- Zr4FeCu3 (space group P4/mmm): PBEsol lowest optical phonon at the zone centre (negative if imaginary) 47.51 cm⁻¹
- trigonal La3Y2ScO9 (space group P3m1, trigonal): MACE-MPA-0+D3(BJ) (machine-learned potential) volume 14.4 Å³/atom
- trigonal RbIrSbO6 (space group P312, trigonal), [11-20]–[0001] shear strain: +5.4%: r2SCAN mean distance to the nearest neighbour 2.051 Å, shortest distance from Sb to its first shell of neighbours 2.004 Å, longest distance from Sb to its first shell of neighbours 2.007 Å
- monoclinic Ba2Li4Sn2SeS5Te2 (space group Cm, monoclinic): PET-OMat-S+D3(BJ) (machine-learned potential) volume 25.8 Å³/atom
- C7H5Br2NO2 (space group P-1), +3% uniaxial strain along [001], other dimensions held: SG4 theoretical smallest direct gap 2.744 eV
- C11b niobium disilicide: r2SCAN volume 14.6 Å³/atom [measured: NbSi2 (P6222): volume = 14.60 Å³/atom (diffraction)]
- tetragonal HfIrIn5 (space group P4/mmm, tetragonal): WC volume 21.3 Å³/atom
- Pd4Te3SeI8 (space group Cm): MACE-MPA-0+D3(BJ) (machine-learned potential) volume 29.3 Å³/atom
- monoclinic Ba2IrO4 (space group P2/m, monoclinic): PBEsol+SOC density of states within about 0.2 eV of the Fermi level 0.588 states/eV per atom, largest spin moment on one atom 0.230 μB, largest orbital moment on one atom, in size 0.075 μB [measured: Ba2IrO4 (I4/mmm): ordered moment = 0.34 μB (for Ir, muon spin rotation)]
- rhombohedral Mg3La4Sn (space group R-3m, rhombohedral): MACE-MPA-0 (machine-learned potential) bulk modulus 40 GPa
- orthorhombic Ta3W (space group Immm, orthorhombic): LDA density of states within about 0.2 eV of the Fermi level 0.927 states/eV per atom, mean Fermi velocity 5.196 10⁵ m/s
- orthorhombic PbZn3Se2Te2 (space group Pmm2, orthorhombic), using the CdZn3Se2Te2 cell parameters: PBEsol (remark: doubtful) hole mass (harmonic mean over directions) 0.349 m_e
- tetragonal CrPd2Ni (space group I-4m2, tetragonal): TASK density of states within about 0.4 eV of the Fermi level 1.060 states/eV per atom, spin polarisation near the Fermi level -25.95 %, largest spin moment on one atom 3.622 μB
- GeH3F2NOS (space group P-1), at 0.5 GPa: HSE06+D3 volume 13.3 Å³/atom
- orthorhombic TiRuSi (space group Pnma, orthorhombic): r2SCAN formation energy -0.88 eV/atom
- orthorhombic CrNiSi (space group Pnma, orthorhombic), ++−− spin pattern: LDA largest spin moment on one atom 0.852 μB